RPBE run on SiSn (No. 51), (001) biaxial strain, ε_∥ = +1.5%, ε_⊥ = 0 (remark: doubtful) finished: density of states within about 0.2 eV of the Fermi energy = 0.059 states/eV per atom
PBEsol run on orthorhombic dicalcium silicide (No. 62), +5.4% [100]/[010] shear strain finished: mean nearest-neighbour (NN) spacing = 2.982 Å, shortest Ca–X distance (X in the first shell) = 2.930 Å, longest Ca bond length in the first coordination shell = 3.291 Å
PBEsol run on Ba₂InSbSe₅ (No. 36) finished: theoretical energy gap = 0.71 eV; vs lab value: band gap 1.92 eV (powder)
GW (G₀W₀@PBE) run on ScInN₂ (No. 156) finished: theoretical energy gap = 2.16 eV
PET-MAD-S 1.6 (machine-learned potential) run on SnGe₂ (No. 187) finished: cell volume per atom = 27.1 Å³ per atom
PBE run on Tl₅Cl₄I (No. 123) (remark: without LO-TO splitting) finished: highest Γ-point phonon frequency = 160 cm-1
PBE run on HfVSe2Te2, sheet finished: theoretical energy gap = 0.00 eV
HSE06 run on Se (elemental selenium) (No. 152), biaxial ε_∥ = +2%, (0001) plane finished: theoretical energy gap = 1.31 eV; vs lab value: unstrained Se (P3121): band gap 1.8 eV (298 K)
PET-OMAD-S (machine-learned potential) run on RbC₈ (rubidium graphite) (No. 70), +2.4% strain along [010], no Poisson relaxation finished: energy difference ΔE with respect to the unstrained lattice = 13.63 meV atom⁻¹, applied uniaxial stress (σ > 0 for tension) = 13.44 GPa
PBEsol run on TaNb₃CN₃ (No. 160) finished: density of states within about 0.2 eV of the Fermi energy = 0.416 states/eV per atom
r²SCAN run on Bi₂RuFeO₆ (No. 12) finished: shortest Bi–X distance (X in the first shell) = 2.177 Å, longest Bi bond length in the first coordination shell = 2.177 Å
PET-OMAD-S+D3(BJ) (machine-learned potential) run on cinnabar-type mercury(II) selenide finished: compression modulus = 42 GPa; vs lab value: HgSe (F-43m): bulk modulus 48.3 GPa
PBEsol run on MgZnO₂ (No. 8) finished: lattice parameter a = 16.86 Å, length of lattice vector b = 3.266 Å, unit-cell parameter c = 5.160 Å, D_calc = 4.267 g cm⁻³, mean nearest-neighbour (NN) spacing = 1.969 Å, lattice parameter β (conventional cell) = 90.01 deg
GW (G₀W₀@PBE) run on In₂AlBZrO₆ (No. 160) finished: theoretical smallest valence-to-conduction band gap at the same k-point = 3.505 eV
PBEsol run on NbAl₃ (niobium trialuminide) (No. 139), at the lattice parameters of MoAl₃ finished: theoretical energy gap = 0.00 eV; vs lab value: unstrained NbAl3 (phase not stated): band gap 0 eV (metallic, no gap)
PBEsol run on AlBNSb (No. 156) finished: ΔH_f = -0.22 eV/atom